Calculated properties

TaNbS (P4/nmm, #129) by vdW-DF-cx -> net spin moment 0.0 Bohr magnetons per atom
CsCrCl3 (I4/mcm, #140) by HSE06+D3 -> ΔH_f -1.9 eV/atom
Cs2TiS3 (Cmcm, #63) by r2SCAN -> net spin moment 0.0 Bohr magnetons per atom
PuIr2B2C (I4/mmm, #139) by r2SCAN -> ΔH_f -0.6 eV/atom
hematite (Fe2O3) by r2SCAN+U -> density 5.23 g/cm³, signed distance to the hull of all other phases (positive above) -110 meV/atom [experiment: density 5.25 g/cm³ (288 to 293 K)]
LiPt (P-6m2, #187) by r2SCAN -> phonon-limited resistivity at room temperature along the most conductive direction (r2SCAN) 3.25 μΩ-cm, ρ_max/ρ_min over crystal directions in r2SCAN 3.6, resistivity due to phonon scattering at 77 K, calculated with Ziman's formula 0.72 μΩ-cm, phonon-limited temperature coefficient of resistivity α (r2SCAN, 300 K) 0.36 % per K, r2SCAN Drude scattering time τ at room temperature 23.0 fs, r2SCAN plasma frequency 7.05 eV
CuCrO2 (P63/mmc) by r2SCAN+U -> density 5.62 g/cm³, signed distance to the hull of all other phases (positive above) -50 meV/atom
ZrTi2S6 (P21/m, #11) by r2SCAN+rVV10 -> static dielectric constant ε_0 72
LaCu3Se3 (P-31m, #162) by HSE06 -> ΔH_f -1.0 eV/atom
monoclinic Cu2GeS3 (Cc), no spin by HSE06 -> average volume per atom 19 Å³ per atom
LiMgZn3P3 (Cm, #8) by r2SCAN -> ε_inf 9.09
YNb3S6 (R32, #155), temperature: 300 by r2SCAN -> τ_4ph⁻¹/τ_tot⁻¹ for heat-carrying modes (r2SCAN-BTE, T = 300 K) 4 %, phonon mean free path at 50% cumulative lattice thermal conductivity at room temperature (BTE, r2SCAN) 74.2 nm
CsCuO (Cmcm, #63) by r2SCAN+rVV10 -> average volume per atom 25 Å³ per atom [experiment: volume 25.60 Å³/atom (diffraction)]
Li2ThP2 (P-3m1) by HSE06+D3 -> ΔH_f -1.2 eV/atom
CeRuAsN (P4/nmm, #129) by r2SCAN -> density 7.99 g/cm³, signed distance to the hull of all other phases (positive above) -106 meV/atom, cohesive energy 5.65 eV/atom, D(E_F) 0.32 per eV per atom
NaIn(CO3)2 (R-3) by HSE06 -> theoretical minimum direct energy gap 6.35 eV, density 3.76 g/cm³, signed distance to the hull of all other phases (positive above) -99 meV/atom
La2TeI (R-3m) by r2SCAN+rVV10 -> ΔH_f -1.5 eV/atom
CsRuAs (P4/nmm, #129) by r2SCAN -> net spin moment 0.0 Bohr magnetons per atom
Li2BeSi (P63/mmc, #194) by PBEsol -> intrinsic resistivity at 300 K 19 μΩ-cm
Ba2Sb3 (Immm, #71) by r2SCAN+rVV10 -> average volume per atom 36 Å³ per atom
PbGaI5 (I-4, #82) by r2SCAN+rVV10 -> density 5.24 g/cm³, cohesive energy 2.50 eV/atom
Ca3Ga2Si4 (P-62m) by r2SCAN -> flat-surface solar absorptance 48 %, −ε_1/ε_2 at 633 nm 0.00, power reflection coefficient at 633 nm 30 %, visible light transmittance of a film 10 nm thick 58 %, ΔR between polarizations at 633 nm 23 points, intermediate-to-maximum principal plasma frequency ratio 1
MgPoF6 (R-3, #148) by r2SCAN -> average volume per atom 15 Å³ per atom
NaO2H (Cm, #8) by HSE06 -> net spin moment 0.0 Bohr magnetons per atom
ordered ZnTe0.2Se0.8 (I-4m2, #119) by HSE06 -> theoretical energy gap 2.1 eV
CaZr(BO3)2 (R-3, #148), gap: G0W0 by the Bethe-Salpeter equation (on r2SCAN's bands) -> BSE binding energy of the lowest singlet exciton 1.307 eV, energy of the first bright exciton relative to the lowest singlet exciton 0.000 meV, splitting between the lowest singlet and the first non-dark singlet 0.000 meV, total oscillator strength of the lowest bright exciton 0.22 per nm³, lowest bright exciton oscillator strength for optimally polarised light 0.6 per nm³, singlet–triplet energy gap ΔE_ST 224.6 meV
TaNI (Pmmn, #59) by r2SCAN+rVV10 -> width of the transparency window above the lowest plasmon 0.31 eV, width of the spectral range with hyperbolic behavior 2.06 eV, metric chroma (C*) 23, CIELAB lightness 70, red–green coordinate a* 3, b* value 23
Cs2Sn2O3 (I213, #199) by r2SCAN+rVV10 -> hole effective mass in the heaviest direction 0.37 m0, vertical energy spacing from the valence band edge to the next band below 1.52 eV, minimum energy separation to the next conduction band for states near the CBM 0.00 eV, smallest separation ΔE_min to the next band for near-edge hole states 1.35 eV, splitting between the spin-up and spin-down conduction band minima 0.00 eV, splitting between the spin-up and spin-down valence band maxima 0.00 eV
TiSiTe (P4/nmm, #129) by r2SCAN -> intrinsic resistivity at 300 K 17 μΩ-cm
Cd2SI2 (R-3m) by r2SCAN+rVV10 -> theoretical Kane energy at the minimum direct band gap 0.00 eV, theoretical absorption onset relative to the band gap 0.60 eV
Zn2As2O7 (C2/m, #12) by a calculation of effective masses (r2SCAN on HSE06's structure, without spin-orbit coupling) -> mean hole effective mass m_h* 1.61 m0, m*_DOS,e 0.31 m0, lightest principal electron mass 0.31 m0, heaviest principal electron mass 0.33 m0, energy separation to the next conduction band at the CBM 4.56 eV, density of states effective mass of holes m_dh 2.24 m0
Li2CeBr4Cl2 (C2/m) by r2SCAN -> ΔH_f -1.9 eV/atom